Simulation summary

Be4Se3O (space group Amm2) / r2SCAN+D3(BJ) / softest optical mode frequency at q = 0 (negative if unstable) -373.8 cm⁻¹ / average electronic part of the relative permittivity 5.241 / static refractive index n(0) averaged over directions 2.289
Ca2CdZn3Te6 (space group P3m1) / r2SCAN meta-GGA / electron effective mass 0.16 m_0
La4Cu3Ge (space group Pmm2), +0.8% biaxial strain in the (001) plane / r2SCAN meta-GGA / volume per atom 25.5 Å3/atom
SrInSn (space group P63mc) / HSE06 hybrid DFT / volume per atom 30.3 Å3/atom
TlAsSe2 (space group R3m) / LC-ωPBE+SOC / calculated direct band gap 4.934 eV
zinc-blende beryllium monoxide / WC / volume per atom 7.0 Å3/atom [measured: BeO (P63mc): volume 6.90 Å³/atom (diffraction)]
Y3IrZn2Al3 (space group P-62m) / PET-OMat-S (machine-learned potential) / modulus of rigidity (Hill average) 39.13 GPa / aggregate Young's modulus Y (VRH) 101.1 GPa / elastic tensor component C11 122.2 GPa / elastic tensor component C12 44.90 GPa / elastic tensor component C13 70.60 GPa / elastic tensor component C33 115.7 GPa
Cr6N (space group P-31m) / r2SCAN+rVV10 / volume per atom 10.6 Å3/atom
NbPdSi (space group I4mm) / HSE06 hybrid DFT / average DOS within approximately ±0.2 eV of the Fermi level 0.406 states/eV per atom / ⟨vF⟩ 4.658 10⁵ m/s
CaLaAuGa (space group F-43m) / vdW-DF-C09 / E_f -0.67 eV atom⁻¹
vanadium(IV) sulfide (space group P63/mmc), on the lattice of NbS2 / HSE06+D3(BJ) / magnetic moment 0.34 μB/atom
Ti6C (space group Cmmm), on the lattice of Ti6O / DFT (PBEsol) / EPC constant λ 0.402 / conduction-electron mean free path at 300 K 2.901 nm
Be2SbN3 (space group Cmc21) / DFT-LDA / volume per atom 9.4 Å3/atom
wurtzite cadmium(II) sulfide, -1% uniaxial strain along [0001] / r2SCAN meta-GGA / average Poisson strain 0.326 %
Ca2NiRh (space group Immm) / r2SCAN meta-GGA / crystallographic density Dx 5.144 g/cm³ / mean nearest-neighbour (NN) spacing 2.935 Å / average distance from Rh to its 8 nearest neighbors 2.937 Å
Ti4TaCo3 (space group P4/mmm), +1.6% uniaxial strain along [110] / r2SCAN meta-GGA / a-axis lattice constant 3.010 Å / cell length c 12.43 Å / crystallographic density Dx 8.100 g/cm³ / mean nearest-neighbour (NN) spacing 2.580 Å / minimum first-shell coordination distance d_min of Ti 2.523 Å / longest Ti bond length in the first coordination shell 3.010 Å